Simulation summary

## tetragonal HgCu2I4
r²SCAN results
a-axis lattice constant: 6.087 Å
cell length c: 12.62 Å
mass density: 5.935 g/cm3
average nearest-neighbor distance ⟨dNN⟩: 2.647 Å
shortest interatomic distance: 2.613 Å
experiment: a = 6.092, c = 12.243 Å (diffraction), density 6.009 g/cm³

## TiO2 (Pnma)
PBEsol results
a-axis lattice constant: 5.914 Å
cell length b: 3.723 Å
cell length c: 9.038 Å
mass density: 2.666 g/cm3
average nearest-neighbor distance ⟨dNN⟩: 1.826 Å
shortest interatomic distance: 1.771 Å
experiment: TiO2 (tetragonal): density 4.26 g/cm³ (colourless tetragonal form)

## Co3Cu2 (Immm)
LDA results
a-axis lattice constant: 2.435 Å
cell length b: 3.513 Å
cell length c: 12.12 Å
mass density: 9.738 g/cm3
average nearest-neighbor distance ⟨dNN⟩: 2.412 Å
shortest interatomic distance: 2.407 Å

## AlInO3 (aluminum indium oxide) (P63/mmc), aluminum-site gallium (Ga_Al), 1 in 8
PBEsol results
a-axis lattice constant: 3.264 Å
cell length c: 11.91 Å
mean dopant-site bond length (CN = 5): 1.937 Å
ΔV_atom/V_atom: 0.723 %

## WGeSi (Cmmm)
PBEsol results
a-axis lattice constant: 4.609 Å
cell length b: 8.000 Å
cell length c: 4.606 Å

## V4C3N (Pm-3m)
PBEsol results
a-axis lattice constant: 4.104 Å

## Ca-Ta-Fe compound CaTaFe4 (F-43m)
PBEsol results
a-axis lattice constant: 6.886 Å

## anatase-type SnO2 (I41/amd)
PBE results
a-axis lattice constant: 4.056 Å
cell length c: 10.38 Å

## ordered Sn0.25Ge1.75C (Cm)
PBEsol results
a-axis lattice constant: 13.38 Å
cell length b: 3.476 Å
cell length c: 8.572 Å
β (conventional cell): 106.1 deg

## Sr-Bi compound Sr4Bi3 (I-43d), bismuth-site germanium (Ge_Bi), 16.7% Ge
LDA results
a-axis lattice constant: 9.833 Å
mean dopant-site bond length (CN = 8): 3.374 Å
ΔV_atom/V_atom: -2.277 %

## ordered Sb2S1.5Te1.5 (Cm)
PBEsol results
a-axis lattice constant: 19.82 Å
cell length b: 4.076 Å
cell length c: 6.981 Å
mass density: 5.768 g/cm3
average nearest-neighbor distance ⟨dNN⟩: 2.752 Å
β (conventional cell): 99.58 deg

## Rh-Co compound RhCo (Amm2), cobalt-site iron (Fe_Co), under -1.2% of biaxial strain in the (10-10) plane, 1 in 16
PBEsol results
a-axis lattice constant: 4.088 Å
cell length b: 2.588 Å
cell length c: 4.578 Å
mean dopant-site bond length (CN = 12): 2.589 Å
ΔV_atom/V_atom: 0.073 %